Volume, by material and method

Tm6FeSb2 (P-62m)
- measured: 25.32 Å³/atom (diffraction)
- calculated, r2SCAN+rVV10: 25.38 Å³/atom

C6H18Cl3InO3S3 (P-1)
- measured: 11.96 Å³/atom (90 K, diffraction)
- calculated, r2SCAN+rVV10: 11.42 Å³/atom

C14H10O2N2Cl2 (P-1)
- measured: 11.45 Å³/atom (293 K, diffraction)
- measured: 10.95 Å³/atom (296 K, diffraction)
- calculated, r2SCAN+rVV10: 10.32 Å³/atom

C18H12N2O2 (P-1)
- measured: 9.83 Å³/atom (diffraction)
- calculated, r2SCAN+rVV10: 9.29 Å³/atom
- calculated, HSE06+D3(BJ): 9.582 Å³/atom
- calculated, rVV10: 9.415 Å³/atom
- calculated, r2SCAN+D3(BJ): 9.355 Å³/atom

C3H9ClN4O7 (P-1)
- measured: 9.92 Å³/atom (100 K, diffraction)
- calculated, r2SCAN+rVV10: 9.53 Å³/atom

full-Heusler Rh2MnSn
- measured: 15.27 Å³/atom (diffraction)
- measured: 15.20 Å³/atom (diffraction)
- calculated, DFT (PBE): 15.57 Å³/atom
- calculated, PBE0: 15.32 Å³/atom
- calculated, DFT-LDA: 14.41 Å³/atom
- calculated, HSE06 hybrid DFT: 15.32 Å³/atom
- calculated, DFT (PBEsol): 14.93 Å³/atom

eta-carbide-type Ti4Ni2O
- measured: 12.98 Å³/atom (diffraction)
- calculated, DFT (PBE): 12.98 Å³/atom
- calculated, PBE0: 12.81 Å³/atom
- calculated, vdW-DF-cx: 12.55 Å³/atom
- calculated, HSE06 hybrid DFT: 12.79 Å³/atom
- calculated, DFT-LDA: 12.1 Å³/atom

Rh2Se9Cl6 (I41/a)
- measured: 25.97 Å³/atom (297 K, diffraction)
- calculated, r2SCAN+rVV10: 25.82 Å³/atom